First-principles data

According to GGA-PBEsol, ordered W0.5Mo0.5Ge0.5Si1.5 [#38] (remark: doubtful) has a density of states N(E) averaged over approximately EF ± 0.2 eV of 0.105 states/eV per atom.
At the GGA-PBEsol level, BaMoP2O8 [C2/m] (+1.6% biaxial strain in the (001) plane) shows a net spin moment of 0.2 μB/atom.
At the MACE-MPA-0 (machine-learned potential) level, LaMnSi2 [#63] (biaxially strained by -1% in the (010) plane) shows a strain energy per atom of 1.882 meV/atom and an average in-plane stress (σxx + σyy)/2 (tensile > 0) of -1.605 GPa.
At the TPSS level, InAlO3 [#155] (remark: doubtful) shows a mh* (harmonic average over directions) of 1.820 m0.
According to PBEsol0, CdZn3S4 [P3m1] (+2.4% uniaxial strain along [0001]) has a theoretical energy gap of 3.0 eV. Experimentally, Cd0.25Zn0.75S (alloy, P63mc) has a band gap of 3.2 eV (film, optical absorption).
At the PET-OMat-S (machine-learned potential) level, YGa2Al3N6 [#8] shows an atomic volume of 12 Å³/atom.
At the HSE03 level, a two-dimensional crystal of W2MoS3Se3 (remark: doubtful) shows an electron affinity (EA) of 3.6 eV.
According to PBE+D3(BJ), CuAsPCl [P3m1] (on the lattice of CuSbPCl) (remark: without LO-TO splitting) has an ω_max(Γ) of 324 cm-1.
According to GGA-PBEsol, Ti3Co2Al2 [#12] has a theoretical energy gap of 0.0 eV.
According to r²SCAN, KLaSn2O6 [#123] has an elastic stiffness constant C33 of 319.0 GPa, an elastic stiffness constant C44 of 86.16 GPa, a Voigt-Reuss-Hill Poisson ratio ν_VRH of 0.261, a speed of sound (longitudinal, polycrystalline) of 6.818 km/s, an aggregate shear-wave velocity VS of 3.878 km/s and a Debye temperature from elastic constants of 540.6 K.
According to GGA-PBE, ordered In0.25Ga0.75P0.25As0.75 [#25] (under uniaxial strain of -3% in the [010] direction) has a strain energy per atom of 7.117 meV/atom and a uniaxial stress σ (positive in tension) of -3.163 GPa.
According to GGA-PBEsol, ordered Ba0.5Sr0.5HfO3 [#123] has a ΔEf of -3.5 eV per atom.
At the LDA level, a sheet of Mo3SSe3Te2 (+0.5% biaxial strain in its plane) shows a theoretical energy gap of 1.4 eV.
At the GGA-PBE level, cubic tantalum carbide (under uniaxial strain of +1% in the [111] direction) shows a lattice constant a of 4.484 angstrom, a volumetric mass density of 14.22 g/cm3, an average nearest-neighbour interatomic distance of 2.242 angstrom, a shortest Ta–neighbor distance in the first coordination shell of 2.242 angstrom, a longest Ta–X distance (X = first-shell neighbor) of 2.242 angstrom and a strain averaged over the two transverse directions of -0.282 %. As measured, unstrained TaC (NaCl type, Fm-3m) has a = 4.454 Å (powder, 300 K, X-ray diffraction). As measured, unstrained TaC (cubic, Fm-3m) has a density of 14.5 g/cm³ (293 K).
According to CHGNet 0.3.0 (machine-learned potential), Ba2BiSbO6 [P4/mmm] has an atomic volume of 17 Å³/atom. Experiment gives Ba2BiSbO6 (R-3) a volume of 15.66 Å³/atom (diffraction).
According to r²SCAN, In5Al2As5Sb2 [#160] has a lattice constant a of 4.329 angstrom, a unit-cell parameter c of 74.25 angstrom, a volumetric mass density of 5.151 g/cm3 and an average nearest-neighbour interatomic distance of 2.593 angstrom.
At the GGA-PBEsol level, ordered GaP0.25Sb0.75 [#25] (in the In4PSb3 lattice) (remark: doubtful) shows a density of states N(E) averaged over approximately EF ± 0.2 eV of 0.043 states/eV per atom.
According to MACE-MPA-0 (machine-learned potential), CsTiSSe [#25] has a ΔEf of -1.1 eV per atom.
At the GGA-PBE level, ordered Ge0.5Si0.5O2 [#65] (in the SnSiO4 lattice) shows a lowest optical phonon frequency at Γ (imaginary shown as negative) of 126.5 cm-1.
At the r²SCAN level, KNaNiF4 [#107] (remark: doubtful: it includes the strain energy of another functional's geometry) shows a ΔEf of -2.7 eV per atom.
At the optB88-vdW level, Au7Ag3Sn2Bi3 [#156] shows a density of states N(E) averaged over approximately EF ± 0.4 eV of 0.354 states/eV per atom.
According to GGA-PBEsol, NiIn2 [#164] has a volumetric mass density of 8.484 g/cm3, an average nearest-neighbour interatomic distance of 2.625 angstrom, a lattice constant a of 3.188 angstrom, a unit-cell parameter c of 6.410 angstrom and a ⟨d⟩ from the Ni site to its 6 NNs of 2.625 angstrom.
At the rev-vdW-DF2 level, W2O3S3 [#35] (pressurized to 1 GPa) shows an atomic volume of 21 Å³/atom.
At the GLLB-SC level, beta-tin nitride [#176] (remark: doubtful) shows a mh* (harmonic average over directions) of 2.529 m0.
According to GGA-PBE, Na2KS3 [#38] (under uniaxial strain of +1.5% in the [100] direction) has an electron effective mass m* of 0.51 m0.
According to SevenNet-0 (machine-learned potential), PbB2SiO6 [#148] has a polycrystalline shear modulus in the Voigt-Reuss-Hill approximation of 54.72 GPa, a VRH Young's modulus of 143.5 GPa, an elastic stiffness constant C11 of 293.6 GPa, an elastic stiffness constant C12 of 83.46 GPa, an elastic stiffness constant C13 of 89.94 GPa and an elastic stiffness constant C33 of 124.4 GPa.
According to GGA-PBE, HfSc3N4 [#221] (ε = +3% along [001], all other strain components zero) has an average nearest-neighbour interatomic distance of 2.256 angstrom, a shortest Hf–neighbor distance in the first coordination shell of 2.256 angstrom and a longest Hf–X distance (X = first-shell neighbor) of 2.324 angstrom.
According to rSCAN, BiSb3SeTe5 [Cm] has a theoretical direct gap Eg,dir of 0.189 eV.
At the PET-OMat-S (machine-learned potential) level, MnFePd3Ni3 [#115] shows an atomic volume of 13 Å³/atom.
According to r²SCAN, Ti3Ta3Al2C4 [P-3m1] has a ΔEf of -0.8 eV per atom.
According to GGA-PBEsol, ordered Ga0.25Al0.75N [#6] (biaxially strained by -2% in the (010) plane) has a longest N–X distance (X = first-shell neighbor) of 1.937 angstrom and an εzz (z normal to the (010) plane) of 1.434 %.
At the PET-MAD-S 1.6 (machine-learned potential) level, Mg2AgCd [#225] (pressurized to 2 GPa) (remark: without LO-TO splitting) shows an ω_max(Γ) of 239 cm-1.